Cu₃As₂O₈ [P1̄], -1.5% uniaxial strain along [100]
functional: HSE06
remark: not the ground state
volume per atom: 12.2 A^3/atom
observed: unstrained Cu3As2O8 (P21/c): volume = 11.85 Å³/atom (diffraction)

Cs₂PtIClBr₂ [Pm]
functional: RS-DDH
calculated E_gap: 4.41 eV

C₄H₁₂F₄O₂Se₂Sn₂ [P1̄], at 1 GPa
functional: r2SCAN+D3(BJ)-ATM
volume per atom: 11.1 A^3/atom

C₉H₉ClO₃ [P2₁], at 0.5 GPa
functional: rVV10
calculated E_gap: 2.81 eV

Ti₄Fe₅Ga [P4/mmm]
functional: TPSS
near-Fermi-level density of states (DOS, window half-width ≈ 0.2 eV): 0.339 states/eV per atom

MgCd₅Te₆ [P3m1]
functional: r2SCAN
calculated Eg^dir: 1.371 eV

hexagonal Laves phase YOs₂, +3.6% biaxial strain in the (0001) plane, other dimensions held
functional: r2SCAN+rVV10
near-Fermi-level density of states (DOS, window half-width ≈ 0.4 eV): 0.991 states/eV per atom

Al₃PAs₂ [I4̄m2]
functional: PBEsol
K0: 77 GPa

VCu3 [Pm-3m]
functional: PET-OMat-S (machine-learned potential)
remark: without LO-TO splitting
highest phonon wavenumber at q = 0 (without LO–TO splitting): 235 cm⁻¹

ScInS₂ [P3̄m1]
functional: SCAN
near-Fermi-level density of states (DOS, window half-width ≈ 0.2 eV): 0.032 states/eV per atom

TiVB₆ [Cm]
functional: MACE-MPA-0 (machine-learned potential)
remark: without LO-TO splitting
highest phonon wavenumber at q = 0 (without LO–TO splitting): 821 cm⁻¹

HfMo₃N₂ [P4mm]
functional: HSE06
lowest q = 0 optical phonon frequency ν_opt (minus sign if imaginary): 120.3 cm⁻¹

Ca₃YNP₂ [Immm]
functional: GW (G0W0 from HSE06)
calculated Eg^dir: 1.991 eV

ZrTiMoPd [P4mm]
functional: mBEEF
E_f: -0.46 eV/atom

V₂FeCu₅ [P4̄m2]
functional: PBEsol
calculated density: 8.447 g/cm^3
mean nearest-neighbour distance: 2.452 Å
a-axis lattice constant: 3.994 Å
unit cell dimension c: 5.860 Å
average Fe-site bond length (8 nearest neighbors): 2.460 Å

MnRhAsO [Pmmn], spins 90° spiral
functional: PBEsol
magnetization M: 0.00 μ_B/atom